Calculated properties

* GdPt [Pnma]: DFT (PBE) formation energy -1.22 eV per atom [experiment: formation enthalpy -218.6 kJ/mol (powder, direct synthesis calorimetry)]
* Rh2O3 [R-3c]: B3LYP formation energy -0.99 eV per atom [experiment: Rh2O3 (phase not stated): formation enthalpy -383 kJ/mol, or -0.7939 eV/atom (298 K)]
* stannite Cu2ZnGeSe4: r2SCAN+D4 formation energy -0.42 eV per atom
* LaNiC2 [Amm2]: LAK formation energy -0.22 eV per atom
* Ba2ZrS4 [I4/mmm]: r2SCAN+D4 formation energy -2.24 eV per atom
* corundum-type Co4Nb2O9: HSE06 hybrid DFT formation energy -2.10 eV per atom
* marcasite-type FeSe2 [Pnnm]: vdW-DF-cx formation energy -0.43 eV per atom [experiment: formation enthalpy -108.7 kJ/mol, or -0.37553 eV/atom (298 K)]
* Na2B8O13 [P21/c]: r2SCAN+D4 formation energy -2.58 eV per atom [experiment: formation enthalpy -1413.2 kcal/mol (298 K)]
* zircon TbVO4: DFT (PBEsol) formation energy -3.10 eV per atom
* WAl4 [Cm]: BEEF-vdW formation energy -0.14 eV per atom
* Ba3MgNb2O9 [P-3m1]: DFT (PBEsol) formation energy -3.02 eV per atom
* LuFe2O4 [R-3m]: r2SCAN meta-GGA formation energy -2.35 eV per atom
* Nb3Ir [Pm-3n]: DFT-LDA formation energy -0.42 eV per atom
* V5Ge3 [I4/mcm]: revPBE+D3 formation energy -0.46 eV per atom [experiment: formation enthalpy -331.8 kJ/mol (tetragonal, 298 K)]
* monoclinic Cu2GeS3 [Cc]: r2SCAN meta-GGA formation energy -0.41 eV per atom [experiment: formation enthalpy -213.7 kJ/mol, or -0.3691 eV/atom (298 K, EMF with Cu4RbCl3I2 solid electrolyte)]
* CeSi [Pnma]: revPBE formation energy -0.67 eV per atom
* NaIn(TeO3)2 [Pbca]: r2SCANh formation energy -1.45 eV per atom
* alpha-MgH2 [P42/mnm]: r2SCAN+D4 formation energy -0.30 eV per atom [experiment: formation enthalpy -0.26 eV/atom (298.15 K)]
* ulexite (NaCaB5O6(OH)6·5H2O): SCAN formation energy -1.75 eV per atom
* 1T-TiS2 [P-3m1]: rVV10 formation energy -1.35 eV per atom [experiment: formation enthalpy -407 kJ/mol (powder, thermochemical tables of Kubaschewski et al.)]
* YNiGe3 [Cmmm]: rVV10 formation energy -0.51 eV per atom
* ZrSi2 [Cmcm]: DFT (PBEsol) formation energy -0.76 eV per atom [experiment: formation enthalpy -159.4 kJ/mol (orthorhombic, 298 K)]
* D019 LaAl3: r2SCAN meta-GGA formation energy -0.49 eV per atom [experiment: formation enthalpy -176 kJ/mol (powder, direct calorimetry)]
* CsCl-type TlI [Pm-3m]: MS2 formation energy -0.56 eV per atom [experiment: TlI (Cmcm): formation enthalpy -123.8 kJ/mol (298 K)]